Computed values

B3LYP gives CaGe$_3$Se$_4$ (space group Pm, No. 6) a volume of 26.8 Å³/atom. r2SCAN+rVV10 predicts that Zn3Ga2Te4 (space group Pmm2) has a rigidity modulus of 24 GPa and a modulus of elasticity of 63 GPa. DD-RSH-CAM with spin-orbit coupling predicts that S$_6$Sn$_4$Ti (space group Cc, No. 9) has a calculated E$_g$^dir − E$_g$ (DD-RSH-CAM) of 0.03 eV. Experimentally, SiC (R3m) has a volume of 10.33 Å³/atom (diffraction). r2SCAN+rVV10 gives 4H-silicon carbide (space group P6$_3$mc, No. 186) a volume of 10.3 Å³/atom. r2SCAN meta-GGA gives ZnGe3Sb2 (space group P-421m) a density of 5.31 g cm⁻³, an energy relative to the most stable decomposition products of 120 meV/atom, an E$_{coh}$ of 2.96 eV/atom and a density of states at the Fermi level of 0.20 per eV per atom. Experiment gives MnO2 (P42/mnm) a band gap of 0.26 eV (powder). PBEsol+DMFT at 600 K with no U on the anions gives β-manganese dioxide (space group P4$_2$/mnm, No. 136) (double counting: following, bands: pbesol, kelvin: 600, wavelength: 633) a paramagnetic band gap in the DMFT optical calculation of 0.9 eV, a DMFT-calculated reflectivity R at λ = 633 nm of 33 %, a DMFT absorption coefficient at 633 nm of 16.8 per μm, a photon energy at which an insulator's DMFT absorption coefficient reaches 5 μm⁻¹ of 1.4 eV and a solar-weighted absorptance of a 200 nm layer from dynamical mean-field theory of 70 %. r2SCAN+rVV10 gives CdCs$_2$GeTe$_4$ (space group I$\bar{4}$2m, No. 121) a rigidity modulus of 10 GPa and a modulus of elasticity of 26 GPa. r2SCAN+rVV10 predicts that K2LiCoH6 (space group Pnnm) has an E$_f$ of -0.39 eV/atom.